Calculated properties

tetragonal Ga$_2$CuSbS$_2$ [I$\bar{4}$m2] by MVS -> computed direct band gap 0.248 eV
trigonal Zn$_5$Cd$_3$S$_4$Se$_4$ [P3m1] by HSE06 -> computed direct band gap 1.755 eV, hole conductivity effective mass (directional harmonic mean) 0.444 m_e
tetragonal TiZrBa$_2$N$_4$ [P4mm] by r2SCANh -> computed direct band gap 1.851 eV
trigonal CdAg$_3$KC$_6$N$_6$ [P312] by PBEsol -> computed direct band gap 2.201 eV
C14H16Cl2N2O6 [P-1] by GW (G0W0@r2SCAN) -> computed direct band gap 4.171 eV
rhombohedral ScKSSe [R3m] by LC-ωPBE -> computed direct band gap 8.418 eV
monoclinic Se$_2$F [C2/m] by rev-vdW-DF2 (remark: doubtful: the gap is so narrow that the bands may be crossed or inverted) -> computed direct band gap 0.431 eV
rhombohedral CdGa$_2$O$_4$ (cadmium gallate) [R3m] by EV93 -> computed direct band gap 1.343 eV [lab value: CdGa2O4 (Fd-3m): band gap 3.5 eV (powder, diffuse reflectance)]
SO2 [Aea2], +1% uniaxial strain along [010] by HSE06+D3 -> computed direct band gap 5.157 eV, hole conductivity effective mass (directional harmonic mean) 2.072 m_e, strain energy 0.001 meV per atom, stress along the uniaxial loading direction (positive for tension) 0.169 GPa
triclinic C$_4$H$_6$N$_4$O$_3$S$_2$ [P$\bar{1}$], -1.5% biaxial strain in (100), no Poisson relaxation by r2SCAN+D4 -> computed direct band gap 3.645 eV
monoclinic C$_7$H$_8$Se [P2$_1$] by r2SCAN+D3(BJ) -> computed direct band gap 3.377 eV
trigonal GaAs$_5$Se$_6$Te$_3$ [P3m1], +3% biaxial strain in (0001), no Poisson relaxation by SOGGA -> computed direct band gap 0.443 eV
triclinic C$_{20}$H$_{20}$S$_2$ [P$\bar{1}$] by HSE06+D3 -> computed direct band gap 3.553 eV
rhombohedral HgSnPb$_3$S$_5$ [R3m] by LDA -> computed direct band gap 0.248 eV
rhombohedral HgCd$_3$S$_4$ [R3m], +2% biaxial strain parallel to (11$\bar{2}$0) by HSE06 -> computed direct band gap 1.333 eV, median optical excitation energy 6.320 eV
tetragonal CuAg$_2$PS$_4$ [I$\bar{4}$2m] by vdW-DF-cx -> computed direct band gap 0.971 eV
CaP4 [P21/c] by vdW-DF3-opt1 -> computed direct band gap 0.839 eV
orthorhombic In$_7$P$_3$As$_3$Sb [Imm2] by HSE06 -> computed direct band gap 0.517 eV
monoclinic C$_3$H$_6$CrN$_2$O$_6$ [P2$_1$/m], at 2 gigapascals by SCAN -> computed direct band gap 1.465 eV
monoclinic Ge$_4$SeTe$_3$ [Cm], -1.2% biaxial strain parallel to (001) by HSE06 -> computed direct band gap 0.963 eV, strain energy 1.603 meV per atom, average in-plane stress (tensile positive) -0.763 GPa
trigonal W$_2$Mo$_2$S$_7$Te [P3m1] by HSE06+D3(BJ) -> computed direct band gap 1.484 eV
orthorhombic SnCdZn$_2$O$_4$ [Imm2] by SCAN -> computed direct band gap 1.445 eV
SnC2N2S2 [P-1] by DD-r2SCANH -> computed direct band gap 3.833 eV [lab value: optical gap 3.37 eV (powder, diffuse reflectance)]
InN (indium(III) nitride), +2.25% biaxial strain in (0001), no Poisson relaxation by PBE0 (remark: doubtful: the step to a band edge, which was taken from another method's bands, may not hold here) -> computed direct band gap 1.012 eV [lab value: unstrained InN (P63mc): band gap 0.7 eV (300 K, direct)]
orthorhombic C$_8$O$_4$Te$_2$ [Pnnm] by DSH -> computed direct band gap 2.698 eV
ZrPtPb [F-43m] by HSE06 (remark: doubtful: two programs disagree under PBEsol) -> computed direct band gap 2.077 eV
sillimanite (Al$_2$SiO$_5$) by LAK -> computed direct band gap 6.317 eV [lab value: band gap 9.1 eV (single crystal, XPS valence edge plus core-level electron energy loss onset)]
tetragonal InTl$_2$Br$_4$Cl [I4mm] by LDA -> computed direct band gap 2.546 eV
orthorhombic Ga$_3$AlN$_4$ [Amm2] by LDA -> computed direct band gap 2.412 eV [lab value: Ga3AlN4 (alloy, P63mc): band gap 3.95 eV (film, 106 nm, 300 K, spectroscopic ellipsometry)]
monoclinic SnCa$_2$Ba$_4$GeTe$_8$ [C2/m], under +4.5% shear between [001] and [010] by B1WC -> computed direct band gap 2.247 eV
R-niobium(V) oxide [C2/m] by revPBE0 -> computed direct band gap 5.280 eV [lab value: Nb2O5 (orthorhombic T-phase, Pbam): band gap 3.42 eV (powder, UV-vis spectroscopy)]
monoclinic C$_{18}$H$_{12}$N$_2$S$_2$ [C2] by rVV10 -> computed direct band gap 2.862 eV